Q: What does mBEEF give for IrSiZr [No. 62]?
A: The atomic volume is 15.7 Å^3/atom.

Q: What does r²SCAN+D4 give for orthorhombic bismuth(III) fluoride (remark: doubtful: it relaxed to a cell whose proportions differ from the given one's by over 8%)?
A: The atomic volume is 13.6 Å^3/atom.
In experiments on BiF3 (Fm-3m), the volume is 12.10 Å³/atom (295 K, diffraction).

Q: What does r2SCAN give for AgBa2Bi2LiS2Se4 [No. 38]?
A: The atomic volume is 26.7 Å^3/atom.

Task: estimate the PBEsol result for Ta4Nb3 [R-3m].
Answer: atomic volume 17.6 Å^3/atom

Task: estimate the r2SCAN result for Ge2HfO8Ti [No. 44].
Answer: atomic volume 10.4 Å^3/atom

Task: estimate the SCAN+rVV10 result for Br4HgLi2 [No. 82].
Answer: atomic volume 27.8 Å^3/atom

Task: estimate the SevenNet-l3i5 (machine-learned potential) result for Ir2NP3 [No. 4] (remark: doubtful: it relaxed to a cell whose proportions differ from the given one's by over 8%).
Answer: atomic volume 14.5 Å^3/atom

Task: estimate the HSE06 result for Ag2Ga2S3O [C2].
Answer: atomic volume 19.6 Å^3/atom

Task: estimate the SCAN+rVV10 result for lithium gallium disulfide (LiGaS2) [No. 122].
Answer: atomic volume 19.7 Å^3/atom
In the lab, LiGaS2 (Pna21) shows a volume of 19.90 Å³/atom (diffraction).

Task: estimate the LDA result for Ba3NbO9SrTa [No. 156].
Answer: atomic volume 14.9 Å^3/atom

Q: What does PBEsol give for ReSiTa [No. 189]?
A: The atomic volume is 14.6 Å^3/atom.

Q: What does PBEsol give for Cu2GaPdZr8 [No. 89]?
A: The atomic volume is 19.0 Å^3/atom.

Q: What does PET-OMat-S (machine-learned potential) give for AgAu2In6Ni3Pd3 [No. 146]?
A: The atomic volume is 18.6 Å^3/atom.

Q: What does MACE-MPA-0 (machine-learned potential) give for B2CrTa [No. 6]?
A: The atomic volume is 9.9 Å^3/atom.

Q: What does GAM give for MgZrZnSn [P-1]?
A: The atomic volume is 19.9 Å^3/atom.

Task: estimate the r2SCAN result for Au2Se4SnSr [No. 23].
Answer: atomic volume 28.8 Å^3/atom

Q: What does PBEsol give for gamma-GeSe4Sr2?
A: The atomic volume is 28.3 Å^3/atom.
In the lab, it shows a volume of 28.70 Å³/atom (diffraction).

Task: estimate the r²SCAN+D3(BJ) result for HfS8Sn2Zr [No. 10].
Answer: atomic volume 22.9 Å^3/atom

Task: estimate the PBEsol result for CeCuLaMg4Pt [No. 38].
Answer: atomic volume 22.2 Å^3/atom

Task: estimate the r2SCAN result for CsPbAs [R3m].
Answer: atomic volume 38.1 Å^3/atom

Q: What does HSE06+D3 give for BiSbSeTe2 [P2/m]?
A: The atomic volume is 31.5 Å^3/atom.

Q: What does PBEsol give for Co3CuNi4 [P2/m]?
A: The atomic volume is 10.5 Å^3/atom.

Task: estimate the PBEsol result for Lu3Nb4ScSi4 [No. 107].
Answer: atomic volume 18.9 Å^3/atom

Q: What does LDA give for As4GaIn3 [No. 38]?
A: The atomic volume is 27.7 Å^3/atom.